Calculated properties

hafnium germanate (P2/c), (001)-oriented surface, slab thickness = 7.4 Å | HSEsol | E_vac − E_CBM: 2.67 eV
BiSb3SeTe5, free-standing 2D crystal | DFT-PBEsol | E_vac − E_CBM: 4.40 eV
hafnium(IV) sulfide, antimony incorporated on the sulfur sublattice in a sheet, doped with 4.17% antimony | DFT-HSE06 (remark: doubtful: the k-mesh, or the interpolation on it, may be too coarse) | IP: 5.92 eV
cubic perovskite SrNbO3 (Pm-3m) | MACE-MPA-0 (machine-learned potential) | average volume per atom: 13.6 A^3/atom; vs lab value: SrNbO3 (Pnma): volume 13.07 Å³/atom (diffraction)
ordered Ga0.8Al0.2P (I-4) | DFT-PBE | lowest zone-center optical phonon frequency (negative if imaginary): 112.0 cm-1
SnSi7Ge8 (Pm), neutral Si-on-Ge antisite (site 7 of 8), 32-atom cell | DFT-PBEsol | avg. 1NN radial relaxation around the defect (+ outward, − inward): -0.030 Å | max. displacement of host atoms: 0.035 Å
ordered Cd0.5Hg0.5Te (P3m1), (11-20)-oriented surface, slab thickness = 11.5 Å | DFT-HSE06 | calculated E_gap: 1.58 eV
Sr3Hg2 (P4/mbm), (100)-oriented surface, slab thickness = 4.6 Å | r2SCAN+SOC (remark: doubtful: it includes the strain energy of another functional's geometry) | E_surf: 0.56 J m⁻²
Ag2HgSiTe4 (I-42m) | PET-MAD-S 1.6 (machine-learned potential) | E_f: -0.14 eV atom⁻¹
ordered Sn0.5Ge0.5Se2 (C2/m), free-standing 2D crystal, 1L nanosheet | PBE+D3(BJ) | E_f: -0.16 eV atom⁻¹
ordered W0.5Mo0.5N (P63/mmc), chlorine incorporated on the nitrogen sublattice, site fraction 1/16 | PET-OMAD-S (machine-learned potential) | substitution energy E_sub: 4.56 eV
Ag2Ga2SeS3 (C2) | DFT-PBEsol | mean nearest-neighbour (NN) distance of sulfur for a coordination number of 4: 2.405 Å | mean nearest-neighbour (NN) distance of selenium for a coordination number of 4: 2.520 Å
In2AlAsSb2 (P3m1), zinc incorporated on the aluminum sublattice, site fraction 1/4 | DFT-PBE | density of states N(E) averaged over approximately EF ± 0.4 eV: 0.154 states/eV per atom
Cd2ZnS3 (I-4m2) | DFT-PBE | average volume per atom: 23.8 A^3/atom
NiAs-type ScTe (P63/mmc), S substituting for Te, under +1% of biaxial strain in the (0001) plane, 12.5% S | DFT-PBEsol | density of states N(E) averaged over approximately EF ± 0.4 eV: 0.712 states/eV per atom
InAlO3 (R32) | DFT-PBEsol | unit-cell parameter a: 5.192 Å | lattice parameter c: 13.61 Å | theoretical density: 5.952 g/cc | average nearest-neighbor distance: 1.973 Å | mean nearest-neighbour (NN) distance of indium for a coordination number of 6: 2.181 Å